Computed values

1. NaLi5S3 [Imm2]: PET-OMat-S (machine-learned potential) bulk modulus 36 GPa
2. AuGa2 [#225]: DFT (PBEsol) (remark: without LO-TO splitting) highest-frequency Γ mode without LO–TO splitting 150 cm-1
3. AlBN2 [#160], +0.5% uniaxial strain along [0001]: DFT (PBEsol) average lateral strain -0.081 %
4. WMoN [#119]: DFT (PBEsol) enthalpy of formation -0.32 eV atom⁻¹
5. MoWC2 [#164]: DFT (PBEsol) mean density of states in a window of roughly ±0.2 eV centred on EF 0.330 states/eV per atom, average vF 3.608 10⁵ m/s, direction-averaged Drude plasma frequency 4.220 eV, unscreened plasma energy in the basal plane 4.353 eV, c-axis unscreened plasma energy 3.940 eV, directionally averaged resistivity–mean free path product 13.60 10⁻¹⁶ Ω m²
6. hexagonal close-packed metallic silver, started as hcp: DFT (PBE) average volume per atom 17.9 Å³ per atom [experiment: volume 17.81 Å³/atom (diffraction)]
7. B2 PdCu, +2.4% biaxial strain in the (001) plane: DFT (PBEsol) (remark: doubtful) mean density of states in a window of roughly ±0.2 eV centred on EF 0.739 states/eV per atom
8. gallium(III) antimonide-I, -3.6% biaxial strain in the (001) plane: DFT (PBE) strain energy 20.35 meV/atom, direction-averaged in-plane stress σip (positive for tension) -3.190 GPa
9. AlIn2P2As [#119]: DFT-LDA calculated minimum vertical band gap 0.903 eV
10. HfTiC2 [P4/mmm]: PET-OMAD-S (machine-learned potential) aggregate shear-wave velocity VS 4.146 km/s, Debye temperature from elastic wave velocities 611.8 K
11. SrAl2Si2 [#164]: DFT (PBEsol) average volume per atom 22.1 Å³ per atom
12. AlB2-type yttrium diboride: PET-MAD-S 1.6 (machine-learned potential) average volume per atom 12.2 Å³ per atom [experiment: volume 12.12 Å³/atom (diffraction)]